CaWO<sub>4</sub> (001) [I4<sub>1</sub>/a], t<sub>film</sub> = 8.6 Å | PET-OMAD-S (machine-learned potential) | surface energy γ: 0.49 J/m^2
Au<sub>3</sub>Bi (001) [Pmmn], t<sub>film</sub> = 12.3 Å | PBE+D4 (remark: doubtful: it includes the strain energy of another functional's geometry) | surface energy γ: 0.80 J/m^2
PtPdSi2 [P21/m], (010) surface, 7.1 Å film | SevenNet-l3i5 (machine-learned potential) | surface energy γ: 1.18 J/m^2
Al<sub>2</sub>AsSb (100) [P-4m2], t<sub>film</sub> = 10.6 Å | PET-MAD-S 1.6 (machine-learned potential) | surface energy γ: 0.71 J/m^2
Fe<sub>2</sub>CoAl (110) [P4/mmm], t<sub>film</sub> = 3.9 Å | BLYP (remark: doubtful: it includes the strain energy of another functional's geometry) | surface energy γ: 1.42 J/m^2
Pt3Ni4 [C2/m], (100) surface, 5.3 Å film | DFT (PBE) | surface energy γ: 2.05 J/m^2
ScIn<sub>3</sub>C<sub>3</sub> (11-20) [P-6m2], t<sub>film</sub> = 5.7 Å | r2SCAN meta-GGA | surface energy γ: 1.11 J/m^2
RbO (100) [Immm], t<sub>film</sub> = 4.2 Å | DFT (PBE) | surface energy γ: 0.34 J/m^2
brannerite-type ThTi<sub>2</sub>O<sub>6</sub> (010), t<sub>film</sub> = 3.8 Å | DFT (PBEsol) | surface energy γ: 0.79 J/m^2
B2 CsBr (110), t<sub>film</sub> = 12.0 Å | DFT (PBEsol) | surface energy γ: 0.15 J/m^2
AgCuIn<sub>4</sub> (100) [I422], t<sub>film</sub> = 10.2 Å | DFT (PBE) (remark: doubtful: it includes the strain energy of another functional's geometry) | surface energy γ: 0.62 J/m^2
BiSbSe<sub>3</sub> (100) [Pnma], t<sub>film</sub> = 5.8 Å | PET-OMat-S (machine-learned potential) | surface energy γ: 0.02 J/m^2
orthorhombic NiGe [Pnma], (010) surface, 7.0 Å film | PET-OMAD-S (machine-learned potential) | surface energy γ: 1.66 J/m^2
Pt (110), t<sub>film</sub> = 6.9 Å | MACE-MPA-0 (machine-learned potential) | surface energy γ: 1.97 J/m^2 [observed: Pt (Fm-3m): mean surface energy = 2.49 J/m² (by extrapolating the liquid's surface tension to 0 K)]
V<sub>2</sub>B<sub>3</sub> (001) [Cmcm], t<sub>film</sub> = 10.4 Å | r2SCAN meta-GGA (remark: doubtful: it includes the strain energy of another functional's geometry) | surface energy γ: 3.69 J/m^2
Sc<sub>2</sub>AlN<sub>3</sub> (100) [Cmc2<sub>1</sub>], t<sub>film</sub> = 5.3 Å | PET-OMat-S (machine-learned potential) | surface energy γ: 1.43 J/m^2
GaAs (110), t<sub>film</sub> = 14.1 Å | Tersoff (force field) | surface energy γ: 0.92 J/m^2 [observed: surface energy = 0.87 J/m² ((110) face, fracture energy, fracture experiments)]
BaNiS<sub>2</sub> (001) [P4/nmm], t<sub>film</sub> = 8.8 Å | PET-OMat-S (machine-learned potential) | surface energy γ: 0.23 J/m^2
YAlO3 [R-3c], (11-20) surface, 7.9 Å film | DFT (PBEsol) | surface energy γ: 1.46 J/m^2
ZrGa2-type TiAl<sub>2</sub> (010), t<sub>film</sub> = 6.0 Å | EAM (force field) | surface energy γ: 1.09 J/m^2
TiW4 [C2/m], (100) surface, 12.8 Å film | PET-OMat-S (machine-learned potential) | surface energy γ: 3.35 J/m^2
HfTiO4 [C2/m], (001) surface, 6.5 Å film | r2SCAN meta-GGA | surface energy γ: 0.68 J/m^2
Fe<sub>3</sub>MnPtNi (110) [P4mm], t<sub>film</sub> = 7.2 Å | DFT (PBEsol) (remark: doubtful) | surface energy γ: 2.78 J/m^2
AlN (10-10), t<sub>film</sub> = 8.1 Å | DFT (PBE) | surface energy γ: 2.12 J/m^2
C54 TiSi<sub>2</sub> (100), t<sub>film</sub> = 4.8 Å | DFT (PBEsol) | surface energy γ: 2.23 J/m^2
alpha-Y (10-10), t<sub>film</sub> = 15.6 Å | MEAM (force field) | surface energy γ: 1.59 J/m^2
IrPt3 [P4/mmm], (110) surface, 4.0 Å film | DFT (PBE) | surface energy γ: 2.02 J/m^2
RhPt (11-20) [R-3m], t<sub>film</sub> = 5.4 Å | PET-MAD-S 1.6 (machine-learned potential) | surface energy γ: 2.45 J/m^2
Zr<sub>3</sub>TiN<sub>2</sub> (010) [Amm2], t<sub>film</sub> = 3.8 Å | DFT (PBEsol) (remark: doubtful: it includes the strain energy of another functional's geometry) | surface energy γ: 2.44 J/m^2
rock-salt ZnO [Fm-3m], (001) surface, 17.1 Å film | rigid-ion Morse (force field) | surface energy γ: 1.01 J/m^2
LiAsSe2 [C2/m], (110) surface, 5.4 Å film | DFT (PBEsol) | surface energy γ: 0.14 J/m^2
wurtzite GaP [P63mc], (10-10) surface, 6.6 Å film | rSCAN | surface energy γ: 0.76 J/m^2 [observed: GaP (F-43m): surface energy = 2.6 J/m² (single crystal, (100) face, indentation bend fracture)]